Simulation summary

Calculations on RbFeSe₂O₈ in P321, No. 150 with PBE+U yield a V/N of 17.5 Å^3/atom. Calculations on Cs₂AgSbCl₆ double perovskite in Fm-3m, No. 225 with PBEsol yield an average electron effective mass of 0.35 m0. With r2SCAN, we obtain for Ti₃SiO₈ in C2/m, No. 12 (remark: doubtful) an average electron effective mass of 0.96 m0. Calculations on TiSiC₂ in P6₃mc, No. 186 with PET-OMAD-S (machine-learned potential) yield a G_VRH of 78.54 GPa, a Young's modulus (Voigt–Reuss–Hill average) of 205.6 GPa, a c11 of 318.7 GPa, a c12 of 114.1 GPa, a c13 of 103.2 GPa and a c33 of 336.9 GPa. Calculations on the gallium aluminum nitride Ga₄Al₃N₇ in R3m, No. 160 with LDA yield an E_f of -1.21 eV per atom. With PBE+SOC, we obtain for rock-salt GeSe (at 2 gigapascals) (remark: doubtful: the gap is so narrow that the bands may be crossed or inverted) a theoretical minimum direct band gap of 0.081 eV. Experimentally, GeSe (orthorhombic layered, Pnma) at ambient pressure has a smallest direct gap of 1.21 eV (300 K, photoreflectance). Calculations on the beryllium zinc oxide Be₃ZnO₄ in Amm2, No. 38 ([010] axis strained uniaxially by +2.25%) with PBE yield an average electron effective mass of 0.46 m0. With HSE06@PBE, we obtain for WMoSe₂Te₂ in P3m1, No. 156 a theoretical minimum direct band gap of 1.706 eV. Calculations on EuAu₂Sn intermetallic in Fm-3m, No. 225 ((110) plane strained biaxially by +1.2%) with PBEsol yield a V/N of 21.9 Å^3/atom. With rVV10, we obtain for 1T-TiSSe in P3m1, No. 156 a V/N of 21.1 Å^3/atom. Calculations on Au₃CuSn₄ intermetallic in Pmma, No. 51 with PBEsol yield a unit-cell parameter a of 5.445 Å, a cell length b of 4.232 Å, a c of 14.96 Å, a crystallographic density Dx of 10.88 g/cm^3, a mean nearest-neighbour distance of 2.739 Å and a shortest Cu–X distance (X in the first shell) of 2.659 Å. With LDA, we obtain for the indium aluminum oxide InAlO₃ in Pm-3m, No. 221 (at 8 gigapascals) a DOS near EF (about ±0.2 eV) of 0.233 states/eV per atom. With PBEsol, we obtain for the strontium hafnium zirconium oxide Sr₂HfZrO₆ in P4/mmm, No. 123 a unit-cell parameter a of 5.819 Å, a c of 4.114 Å, a crystallographic density Dx of 6.447 g/cm^3, a mean nearest-neighbour distance of 2.223 Å, a shortest Hf–X distance (X in the first shell) of 2.047 Å and a d_max from Hf to its first coordination shell of 2.057 Å. With BLYP, we obtain for ordered NbAs₀.₂₅P₀.₇₅ in C2, No. 5 ((001) plane strained biaxially by +1.6%) a DOS near EF (about ±0.2 eV) of 0.219 states/eV per atom, a strain energy of 9.229 meV atom⁻¹ and a mean in-plane stress σ∥ (positive = tensile) of 5.079 GPa. Calculations on a sheet of ordered MoSe₁.₅Te₀.₅ with PBEsol (remark: doubtful) yield a valence band maximum below the vacuum level of 5.39 eV. With PBE, we obtain for Hf4S7Te in R3m (remark: doubtful: the gap is so narrow that the bands may be crossed or inverted) a theoretical band gap Eg of 0.13 eV. Calculations on HfW2TiO8 in Cmmm with LDA yield a DOS near EF (about ±0.4 eV) of 0.398 states/eV per atom. Calculations on a sheet of InSe (+3% biaxial strain in its plane) with PBE+D3(BJ) yield a minimum optical phonon frequency ω_min at the Γ point (imaginary modes negative) of 35.66 cm⁻¹. With PET-OMAD-S (machine-learned potential), we obtain for AlGa₂P₂As in Imm2, No. 44 a G_VRH of 41.19 GPa and a Young's modulus (Voigt–Reuss–Hill average) of 104.2 GPa. With MACE-MPA-0 (machine-learned potential), we obtain for the titanium tantalum silicide TiTaSi₄ in C2/m, No. 12 (+1% biaxial (001) strain at constant perpendicular cell length) a strain energy of 3.097 meV atom⁻¹ and a mean in-plane stress σ∥ (positive = tensile) of 3.360 GPa. With SevenNet-l3i5 (machine-learned potential), we obtain for the lead zirconium hafnium oxide Pb₂ZrHfO₆ in P4mm, No. 99 (remark: without LO-TO splitting) a highest-frequency Γ mode without LO–TO splitting of 749 cm⁻¹. With rVV10, we obtain for WMo₃Se₂Te₆ in P3m1, No. 156 ([0001] axis strained uniaxially by -1.5%) a V/N of 24.9 Å^3/atom. Calculations on Zn₂SnSiO₆ in R3, No. 146 with PBE yield a theoretical band gap Eg of 2.42 eV. With PBEsol, we obtain for ordered Ge₀.₅Si₀.₅O₂ in C2, No. 5 ((001) plane strained biaxially by -0.75%) a unit-cell parameter a of 8.844 Å, a cell length b of 4.998 Å, a c of 8.452 Å, a crystallographic density Dx of 2.929 g/cm^3, a mean nearest-neighbour distance of 1.687 Å and a shortest Ge–X distance (X in the first shell) of 1.758 Å. Calculations on CSi₃O₈ in R3m, No. 160 with HSE06 yield a theoretical band gap Eg of 6.92 eV. Calculations on α-NaCoO₂ (uniaxial ε_[0001] = -4.5%, ε⊥ = 0) with PBEsol (remark: doubtful) yield a static εr of 10.5. With PET-OMat-S (machine-learned potential), we obtain for zinc-blende GaP in F-43m a V/N of 20.9 Å^3/atom. As measured, it has a volume of 20.24 Å³/atom (diffraction). With MACE-MPA-0 (machine-learned potential), we obtain for ordered HfS₀.₅Se₁.₅ in P-3m1, No. 164 (remark: doubtful: it includes the strain energy of another functional's geometry) an E_f of -1.39 eV per atom. With WC, we obtain for FePdNi intermetallic in Imm2, No. 44 a DOS near EF (about ±0.2 eV) of 0.719 states/eV per atom, a mean Fermi speed of 3.775 10⁵ m/s, a DOS spin polarization near EF of -55.46 % and a maximum spin magnetic moment on a single atom of 2.868 μB. With GLLB-SC, we obtain for B₄N₃P in R-3m, No. 166 ([1-100], [11-20] shear strain component = +3%) an average electron effective mass of 0.81 m0. Calculations on the beryllium magnesium oxide Be₃MgO₄ in I-42m, No. 121 with MACE-MPA-0 (machine-learned potential) yield a minimum optical phonon frequency ω_min at the Γ point (imaginary modes negative) of 327.6 cm⁻¹. With PBE+D3(BJ), we obtain for SbTaAs2F2 in P-6m2 a DOS near EF (about ±0.2 eV) of 0.275 states/eV per atom.